Calculations on Cu7KS4 (P1) with r2SCAN meta-GGA yield a volume of 16.3 A^3/atom.

Calculations on a neutral vacant arsenic site (Va_As) in RbCs6SiAs7S15 (P1) (under arsenic-rich conditions) with r²SCAN+rVV10 yield an E_form of 0.67 eV.

Calculations on Hf2N3H2 (P63/mmc) with r²SCAN+D4 yield a density of 9.20 g/cc, an energy above the convex hull of competing phases of 184 meV atom⁻¹ and a total density of states (TDOS) at EF of 0.15 per eV per atom.

Calculations on the (110) surface plane of Ga9CuCo4Ge2 (P2) (spin polarisation off) with r²SCAN+rVV10 yield a specific surface energy of 1.25 J/m².

Calculations on In4Mg2SeS7 (Cm) with r2SCAN meta-GGA yield a bulk modulus K of 73 GPa.

Calculations on V2Si4O13 (C2) with r²SCAN+U yield a G-modulus of 21 GPa and an E-modulus of 55 GPa.

With r2SCAN meta-GGA, we obtain for SnFeZr (F-43m) (elements: metals) a lowest energy change on exchanging the positions of two dissimilar atoms of 2.36 eV.

Calculations on GeSi4H2I (C2/m) with r²SCAN+rVV10 yield an enthalpy of formation of -0.03 eV/atom.

With r2SCAN meta-GGA, we obtain for Mn2NaSi2Te6 (P-31c) a density of 5.19 g/cc, an energy above the convex hull of competing phases of 76 meV atom⁻¹, an energy of cohesion of 3.15 eV/atom and a total density of states (TDOS) at EF of 0.30 per eV per atom.

Calculations on Mn2MgO3 (P-3m1) with r²SCAN+U yield an enthalpy of formation of -2.31 eV/atom.

Calculations on AgSbS2 (Pnma) with r²SCAN+rVV10 yield a volume of 25.0 A^3/atom. Experiment gives AgSbS2 (C2/c) a volume of 23.17 Å³/atom (diffraction).

Calculations on PbVO3Cl (Pnma) with G0W0 with spin-orbit coupling yield a calculated E_gap of 3.71 eV. When PbVO3Cl (Pnma) is measured, the band gap is 2.25 eV (powder, diffuse reflectance).

Calculations on SnBa3SeS3 (R3m) with HSE06 hybrid DFT yield a calculated E_gap of 1.93 eV.

With r2SCAN meta-GGA, we obtain for Lu3CuSiS7 (P63) an enthalpy of formation of -1.67 eV/atom.

Calculations on the (201) surface plane of V2Ti2C3 (C2/m) with r2SCAN meta-GGA yield a specific surface energy of 2.52 J/m².

With r²SCAN, against HSE06's band edges, we obtain for beryllium replacing aluminum (Be_Al) in SnAlAgSe4 (Imma) a trap depth of the deepest defect level, relative to the nearest band edge of 0.16 eV, an EA − EV of 0.16 eV, a classical carrier capture barrier ΔEb of 0.25 eV and an acceptor-related emission peak energy of 0.34 eV.